First-principles data

r2SCAN+rVV10 with independent particles and HSE06's gap, at 589 nm predicts that WTeO5 (P21) (gap: HSE06, wavelength: 589, thickness: 500) has a n at 589 nm (for ħω < direct Eg) of 2.26 and a Δn at 589 nm (for hν < direct Eg) of 0.205.
an independent-particle absorption spectrum (r2SCAN, shifted to HSE06's gap) gives CsBeAs (Imma) (gap: HSE06, wavelength: 589, thickness: 500) a calculated absorption onset relative to the band gap of 0.42 eV, a spread of the absorption onset energy E_onset between polarisations of 0.52 eV, an abs. coeff. (589 nm) of 0.05 per μm, a theoretical maximum solar cell efficiency for a film 500 nm thick of 10.4 %, a refractive index at 589 nm of 2.67 and a birefringence at 589 nm of 0.632.
PBEsol gives ordered Rb₀.₅Na₀.₅MgF₃ (I4mm) (remark: without LO-TO splitting) a maximum zone-center phonon frequency (no LO-TO splitting) of 489 cm-1.
r2SCAN gives La₂YGa₂ (P4/mbm) a D_calc of 5.86 g/cc, an atomization energy per atom of 4.11 eV/atom and a Fermi-level density of states of 1.015 per eV per atom.
r2SCAN gives RbAlH₄ (F4̄3m) an atomic volume of 22.3 Å3/atom.
r2SCAN+rVV10 predicts that HgTl3Bi (R3m) has an atomic volume of 29.2 Å3/atom.
r2SCAN predicts that MnFeAl₂ (P4/mmm) has a D_calc of 5.12 g/cc, an energy relative to competing phases of 4 meV per atom, an atomization energy per atom of 4.05 eV/atom and a Fermi-level density of states of 0.42 per eV per atom.
PBEsol gives NaNbO2(OH)2 (Fdd2) an atomic volume of 9.6 Å3/atom.
Measurements on CdGa2Se4 (I-4) find an electron mass of 0.14 m_e (single crystal, 13 K, analysis of measured exciton spectra). r2SCAN+D4 gives defect chalcopyrite cadmium selenogallate an electron effective mass for density of states calculations of 0.18 m_0, a minimum interband spacing to the next-higher band over near-edge electron states of 1.34 eV, an electron effective mass in the lightest direction of 0.16 m_0, a heaviest principal electron mass of 0.23 m_0, a CB to CB+1 separation ΔE at the CBM k-point of 1.46 eV and a valence-band DOS effective mass of 2.14 m_0.
PBEsol, quasi-harmonic to first order gives Cu₄PS (P4/mmm) a PBEsol coefficient of linear thermal expansion (CLTE) at room temperature, averaged over the three axes of 19.4 ppm/K, a mode-averaged Grüneisen parameter at room temperature calculated with the PBEsol functional of 2.37 and a thermal pressure coefficient αK_T at room temperature (PBEsol) of 6.83 MPa/K.
r2SCAN gives CsNb₂Te₄ (Pmm2) a photon-energy span of the optically clear window above the lowest-lying plasmon mode of 0.70 eV, a width of the photon-energy range with indefinite permittivity of 0.20 eV, a C* of 7, a lightness index L* of 64, an a* value of -4 and a yellowness (b*) of 5.
r2SCAN+rVV10 gives KAs₂F₇ (Fmm2) an E_f of -2.46 eV/atom.